Computed values

- HfNbS3Te (space group P3m1, #156), -1.5% [1-100] uniaxial strain: r²SCAN+rVV10 cell volume per atom 22.4 Å^3/atom
- PbSi2Ge3 (space group C222, #21): PET-MAD-S 1.6 (machine-learned potential) cell volume per atom 24.5 Å^3/atom
- Rb2PdH6 (space group Fm-3m): WC cell volume per atom 16.9 Å^3/atom
- ScAl2Ga2N5 (space group I-4m2, #119), Imm2-type order, 0% pairs of dissimilar atoms: PBEsol (remark: doubtful: it relaxed to a cell whose proportions differ from the given one's by over 8%) cell volume per atom 11.5 Å^3/atom
- Ti2Nb2CN (space group P3m1, #156): r2SCAN cell volume per atom 13.3 Å^3/atom
- C14H18Au2Cl4N2 (space group C2/m, #12): HSE06+D3 cell volume per atom 11.5 Å^3/atom; vs observed: volume = 11.88 Å³/atom (298 K, diffraction)
- Zr2Ti4GeAs2 (space group Amm2, #38): PBEsol cell volume per atom 17.2 Å^3/atom
- LaAu2Li2 (space group I4/mmm, #139), +1.6% (001) biaxial strain: TM cell volume per atom 20.9 Å^3/atom
- Cs2NaFeF6 (space group Fm-3m, #225): PBEsol cell volume per atom 16.4 Å^3/atom; vs observed: volume = 16.68 Å³/atom (diffraction)
- Li4Ta3NbO12 (space group Im-3m, #229): SevenNet-0 (machine-learned potential) cell volume per atom 12.5 Å^3/atom
- Ta2CoAl3 (space group P63/mmc, #194): r2SCAN cell volume per atom 14.5 Å^3/atom
- Al4ZrTi2O12 (space group R-3, #148), -1.5% [11-20] uniaxial strain: PBEsol cell volume per atom 9.7 Å^3/atom